DFT results

With HSE06, we obtain for Fr1 H1 O1 (Cmc2_1) a calculated energy gap of 4.5 eV.
Calculations on Cd1 Li1 O4 P1 (I-4) with r²SCAN0 yield a calculated energy gap of 6.1 eV.
With PBEsol0, we obtain for wurtzite cadmium telluride (P6_3mc) (+1.5% biaxial strain in the (11-20) plane) a calculated energy gap of 1.7 eV. In the lab, CdTe (P63mc) shows a band gap of 1.47 eV (film, UV-Vis absorption).
With QSGW, we obtain for Hf1 N2 Zn1 (P3m1) a calculated energy gap of 3.8 eV.
Calculations on PbCl4 (C2/c) with HSE06+D3(BJ) yield a calculated energy gap of 3.2 eV.
With LDA, we obtain for B4 N3 P1 (Cm) (-1.5% biaxial strain in the (001) plane) a calculated energy gap of 0.5 eV.
Calculations on Ag1 Al1 Mg2 S4 (I-42m) with PBEsol yield a calculated energy gap of 2.3 eV.
With OFR2, we obtain for B1 C1 Ni4 (P4/mmm) (on the lattice of Ag4BC) a calculated energy gap of 0.0 eV.
Calculations on A15 Ta3Au with r²SCAN+rVV10 yield a calculated energy gap of 0.0 eV. When it is measured, the band gap is 0 eV (A15, a metal, no gap).
Calculations on Ca1 Hf1 Pt2 (P4/mmm) (on the lattice of CaHfNi2) with LDA yield a calculated energy gap of 0.0 eV.
Calculations on V5 W2 Zr1 (I4/mmm) with LDA yield a calculated energy gap of 0.0 eV.
Calculations on C3 Nb1 Ta4 W1 (P3m1) with r²SCAN yield a calculated energy gap of 0.0 eV.
Calculations on thallium(I) selenide (P-3m1) with rSCAN yield a calculated energy gap of 0.0 eV.
Calculations on Al1 As2 Ga4 Sb3 (Imm2) with GW (G0W0@r²SCAN) yield a calculated energy gap of 1.1 eV.
With r²SCAN+D4, we obtain for Al2SSe2 (Imm2) (on the lattice of Ga2SSe2) a calculated energy gap of 2.7 eV.
Calculations on As2 Ga2 Nb1 Ti1 (P4mm) (on the lattice of TiNbSi2As2) with HSE06 yield a calculated energy gap of 0.0 eV.
Calculations on Te4 Ti3 (R-3m) with HSE06 yield a calculated energy gap of 0.0 eV.
With optB88-vdW, we obtain for Cd1 Mg1 Se4 Zn2 (R3m) a calculated energy gap of 0.9 eV.
With PBEsol+DMFT, we obtain for cubic Mn2FeGa (-2% biaxial strain in the (001) plane) a calculated energy gap of 0.0 eV.
Calculations on Cu2 Mg1 S2 Se2 Si1 (Fmm2) with r²SCAN yield a calculated energy gap of 1.7 eV.
With r²SCAN, we obtain for silicon (P2_1/m) (at 6 GPa) a calculated energy gap of 0.4 eV. When Si (Fd-3m) at ambient pressure is measured, the band gap is 1.11 eV (300 K).
With DD-RSH-CAM, we obtain for O2 Rb1 Y1 (R-3m) a calculated energy gap of 3.4 eV.
Calculations on Ca1 In2 Se4 (I422) with GW (G0W0@r²SCAN) yield a calculated energy gap of 2.7 eV.
Calculations on La1 O8 Ta2 Y1 (P2) with N12 yield a calculated energy gap of 4.0 eV.